First-principles data

| compound | space group | system | method | remark | average volume per atom [A^3/atom] | experiment |
|---|---|---|---|---|---|---|
| zirconium titanium germanide ZrTiGe | P-62m, No. 189 | at a pressure of 5 GPa | r2SCAN | - | 18 | - |
| intermetallic VZnCd2Ga3 | C2/m, No. 12 | - | r2SCAN | - | 18 | - |
| RuCu2Al3 | P-3m1 | - | HISS | - | 13 | - |
| intermetallic ZrPd5Ag2 | I4/mmm, No. 139 | - | PBEsol | - | 16 | - |
| In5N3PAs | R3m, No. 160 | - | PBEsol | - | 19 | - |
| α-oxygen | - | uniaxial strain ε = +1% along [010] | HSE06+D3 | - | 19 | - |
| Zn3STe2 | C222, No. 21 | -0.75% biaxial strain parallel to (001) | MACE-MPA-0 (machine-learned potential) | - | 24 | - |
| mercury indium gallium telluride HgInGa4Te8 | P-42m, No. 111 | - | PBEsol | - | 31 | - |
| Pb3H4Br2 | P-3m1, No. 164 | - | SevenNet-l3i5 (machine-learned potential) | - | 26 | - |
| intermetallic Hf4Co2Cu | R-3m, No. 166 | - | MACE-MPA-0 (machine-learned potential) | - | 18 | - |
| copper chromate | Cmcm, No. 63 | uniaxial strain ε = +1.6% along [100] | r2SCAN | doubtful: this method may have relaxed the cell to another structure than the given one | 12 | - |
| Mg2CdI6 | C2/m | - | r2SCAN+D3(BJ) | - | 35 | - |
| strontium titanium aluminum oxide Sr3TiAl2O9 | P-3m1, No. 164 | uniaxial strain ε = +1% along [0001] | r2SCAN | - | 11 | - |
| scandium rhodium silicide ScRhSi | Pnma, No. 62 | - | PBEsol | - | 16 | - |
| MgScAl6 | P4/mmm | - | PET-OMat-S (machine-learned potential) | - | 18 | - |
| tungsten silicide | Pnma, No. 62 | +0.8% biaxial strain parallel to (001) | LDA | - | 14 | unstrained WSi2 (I4/mmm): volume = 13.48 Å³/atom (diffraction) |
| Kr | Im-3m | - | PBEsol+D3(BJ) | - | 47 | - |
| W2AlInS8 | Cm | - | PBEsol | - | 19 | - |
| Sr2Pt3LiSb4 | P-4m2 | - | r2SCAN+SOC | - | 24 | - |
| intermetallic CoPdNi | Imm2, No. 44 | - | r2SCAN | - | 12 | - |
| lithium potassium fluoride LiK2F6 | P-62m, No. 189 | - | r2SCAN | - | 14 | - |
| magnesium tin nitride MgSn3N4 | Pm-3m, No. 221 | - | rSCAN | - | 13 | - |
| Be2BO3H | R-3c, No. 167 | -1.5% biaxial strain parallel to (0001) | r2SCAN | - | 9 | - |
| TaAsP | P2/c, No. 13 | uniaxial strain ε = +0.8% along [010] | PET-MAD-S 1.6 (machine-learned potential) | - | 17 | - |
| Cr2PtCu | P4/mmm | - | r2SCAN | - | 14 | - |
| intermetallic AlMo5 | Cmmm, No. 65 | +1.5% biaxial strain parallel to (010) | HSE06 | - | 16 | - |
| intermetallic Pt4Cu3Al | I4/mmm, No. 139 | - | MACE-MPA-0 (machine-learned potential) | - | 14 | - |
| intermetallic CaLaGdCu6 | P-6m2, No. 187 | - | r2SCAN | - | 19 | - |
| Cu3Au-type ZrIr3 | - | - | SevenNet-0 (machine-learned potential) | - | 16 | volume = 15.33 Å³/atom (diffraction) |
| intermetallic Nb2NiAl3 | R-3m, No. 166 | - | TM | - | 15 | - |
| C10H12Cl2AgN4O2 | P-1, No. 2 | - | rVV10 | - | 10 | - |
| lithium hexafluoroantimonate(V) | Fm-3m, No. 225 | - | PBEsol | - | 15 | - |